PBEsol run on NbP in P-6m2, #187 finished: mean density of states in a window of roughly ±0.2 eV centred on EF = 0.250 states/eV per atom, average electron speed at the Fermi level = 3.230 10⁵ m/s, isotropic shear modulus μ (Hill approximation) = 120.3 GPa, Young's modulus E in the Hill approximation = 300.6 GPa, total energy with respect to the I41md structure = 11.13 meV atom⁻¹, Poisson's ratio (Hill) = 0.250
PET-OMat-S (machine-learned potential) run on YTeI, 2D form finished: in-plane ⟨Y2D⟩ = 26.52 N/m
SevenNet-l3i5+D3(BJ) (machine-learned potential) run on Sr2ScNbO6 in P4/mmm, #123 finished: second-order elastic constant C44 = 60.22 GPa
LDA run on ordered Na0.5Li0.5TaO2 in P-3m1, #164 (remark: doubtful) finished: effective mass of electrons = 0.82 m_e
PBE run on Ta in Fm-3m finished: mean density of states in a window of roughly ±0.2 eV centred on EF = 1.228 states/eV per atom, average electron speed at the Fermi level = 5.523 10⁵ m/s, ΔE vs. BCC = 235.0 meV atom⁻¹
WC run on Pd2Si in Pnnm, at 15 GPa finished: computed VBM–CBM gap = 0.00 eV [measured: Pd2Si (P-62m) at ambient pressure: band gap = 0 eV (a metal, no gap)]
PBEsol run on ordered Cd0.5Zn0.5WO4 in P2, #3, (001) biaxial strain, ε = -1% finished: E_strain = 1.703 meV atom⁻¹, avg. in-plane stress (+ = tension) = -2.087 GPa
PBEsol run on CoCu3 in Pmmm, #47 finished: a = 2.454 Å, b-axis lattice constant = 3.599 Å, lattice parameter c = 5.032 Å, mass per unit volume = 9.324 g cm⁻³, average nearest-neighbor distance = 2.454 Å, shortest Cu–neighbor distance in the first coordination shell = 2.454 Å
rVV10 run on Sc2Ge2O5 in P-3m1, #164 finished: volume per atom = 13.3 Å³/atom
PBE+U run on MgCo7O8 in Cm, #8 finished: formation energy per atom = -1.51 eV per atom
PBEsol run on InAl2N3 in P3m1, #156 finished: computed Eg (direct) = 0.593 eV
PET-OMat-S+D3(BJ) (machine-learned potential) run on LiAgGa2S4 in I-42m, #121 finished: lowest optical phonon frequency at Γ (imaginary shown as negative) = 59.29 cm⁻¹
MACE-MPA-0 (machine-learned potential) run on CsCuBr3 in C2221 finished: formation energy per atom = -1.08 eV per atom
r²SCAN run on Sc2Ti2O7 in C2/m, #12, (010) biaxial strain, ε = -0.75% finished: a = 6.326 Å, b-axis lattice constant = 9.007 Å, lattice parameter c = 5.143 Å, mass per unit volume = 3.429 g cm⁻³, average nearest-neighbor distance = 1.874 Å, shortest Sc–neighbor distance in the first coordination shell = 2.052 Å
HSE06@PBE run on ordered MgS0.5Se0.25Te0.25 in P3m1, #156, -4.5% biaxial strain parallel to (0001), zero out-of-plane strain finished: computed Eg (direct) = 1.957 eV
PBE run on Mn2NF in R-3m, #166, lattice parameters set to Fe2NF values finished: net spin moment = 1.17 μB/atom
PBE run on ordered CaTi0.5Zr0.5O3 in P4/mmm, #123 finished: formation energy per atom = -3.09 eV per atom
PBE+D3(BJ) run on rock salt LuS finished: volume per atom = 18.7 Å³/atom [measured: volume = 18.85 Å³/atom (diffraction)]
LAK run on V2RuFe in P4/mmm, -0.8% biaxial strain in the (100) plane (remark: doubtful) finished: computed VBM–CBM gap = 0.00 eV
LDA run on ZrHf2Nb2N5 in R3m (remark: doubtful: it includes the strain energy of another functional's geometry) finished: formation energy per atom = -2.07 eV per atom
revPBE run on Ti2PtPdSi4 in Pm, #6, -3.6% biaxial strain parallel to (100), zero out-of-plane strain finished: computed VBM–CBM gap = 0.00 eV
WC run on Ni3Ag3Sn2 in Pm finished: computed VBM–CBM gap = 0.00 eV
PBEsol run on Sr2MgMoO6 in I4/m, +1.2% uniaxial strain along [100] finished: E_strain = 1.070 meV atom⁻¹, uniaxial stress (+ tensile, − compressive) = 2.327 GPa
HSE06 run on ordered In0.4Ga0.4Al0.2P in C2, #5, Imm2 ordered phase finished: computed VBM–CBM gap = 2.10 eV